Sc5Ga2Bi2 (Cmce) | r2SCAN+rVV10, from the Fermi surface | mean plasma frequency 1.06 eV
orthorhombic manganese cobalt boride (Mn₂CoB₂) (Cmmm, orthorhombic) | DFT-r2SCAN | net moment 1.4 μB per atom
Sc2O2Se (P63/mmc) | DFT-HSE06 | lattice thermal conductivity in its best direction at 300 K by the Boltzmann equation in HSE06 13.00 W/(m K)
orthorhombic barium dysprosium cobalt oxide (BaDy₂CoO₅) (Immm, orthorhombic) | PBEsol+DMFT at 600 K with no U on the anions, paramagnetic, at long wavelengths | long-wave refractive index by DMFT 2.181
monoclinic niobium vanadium oxide (NbV₃O₈) (Cm, monoclinic) | Boltzmann equation in r2SCAN+U (remark: without scattering by spins) | ratio of the best direction's lattice thermal conductivity to the worst's at 300 K by the Boltzmann equation in r2SCAN+U 1.65 | lattice thermal conductivity in its worst direction at 300 K by the Boltzmann equation in r2SCAN+U 5.22 W/(m K) | mean lattice thermal conductivity in r2SCAN+U at 300 K 6.50 W/(m K)
monoclinic HfNF (P2₁/c, monoclinic) | DFT-r2SCAN | lattice thermal conductivity in its best direction at 300 K by the Boltzmann equation in r2SCAN 8.26 W/(m K)
CaMg2Bi2 (P-3m1) | Boltzmann equation in r2SCAN | share of the lattice thermal conductivity that is tunnelling between modes at 300 K by the Boltzmann equation in r2SCAN 1.10 % | ratio of the best direction's lattice thermal conductivity to the worst's at 300 K by the Boltzmann equation in r2SCAN 1.05 | lattice thermal conductivity in its worst direction at 300 K by the Boltzmann equation in r2SCAN 4.67 W/(m K) | mean width of the phonons, as a share of their frequency, at 300 K by the Boltzmann equation in r2SCAN 1.49 % | mean lattice thermal conductivity at 300 K by the Boltzmann equation in r2SCAN 4.75 W/(m K) [lab value: thermal conductivity = 2.91 W/(m K) (polycrystal, 295 K, less the electrons' part, measured total less Wiedemann-Franz electronic part)]
monoclinic indium selenide (In₆Se₇) (P2₁/m, monoclinic) | DFT-HSE06 | net moment 0.0 μB per atom